Simulation summary

trigonal MgAl2TiO6 (#164), Li_Mg, 1 in 4 by GGA-PBEsol => lattice parameter a 2.985 Å, c lattice constant 14.15 Å, average distance from the impurity site to the 6 nearest atoms 2.100 Å, ΔV/V (per-atom volumes) 0.182 %
CdO (cadmium oxide), film with its surfaces parallel to the (001) planes, about 12 Å thick, with Sr for the outermost Cd by GGA-PBEsol => electron affinity 2.34 eV
orthorhombic magnesium silicon nitride(100) (#33), 13.2 Å film by AM05 => computed direct band gap 2.447 eV; vs experiment: MgSiN2 (Pna21): smallest direct gap = 6.35 eV (film, optical transmittance)
tetragonal BaZn2Sn2(100) (#129), 7.1 Å film by GGA-PBEsol => density of states N(E) averaged over approximately EF ± 0.2 eV 0.417 states/eV per atom
2H-TaS2 (P63/mmc), neutral H interstitial, 24-atom cell by rev-vdW-DF2 => density of states N(E) averaged over approximately EF ± 0.4 eV 0.514 states/eV per atom
rock-salt VC (Fm-3m), Ti substituting for V, 12.5% Ti by r²SCAN => density of states N(E) averaged over approximately EF ± 0.4 eV 0.495 states/eV per atom
MgZnSn4O10 (Amm2) by HSE => computed largest gap near EF 2.784 eV, computed highest occupied to lowest unoccupied eigenvalue gap 2.784 eV
tetragonal GaAl2As3(100) (#119), 6.1 Å film by HSE06@PBE => ionization energy 5.65 eV
trigonal Sc2InN3(10-10) (#164), 8.5 Å film by GGA-PBE => electron affinity 3.46 eV
graphite (carbon) (#194), ultrathin sheet, 2 layers by r2SCAN+rVV10 => cleaving energy 0.40 J/m^2
V6CoNi (Pm-3) by revPBE => average volume per atom 12.9 Å3/atom
Al2B2As3Sb (Cm) by GGA-PBEsol (remark: doubtful) => Debye temperature from elastic constants 312.5 K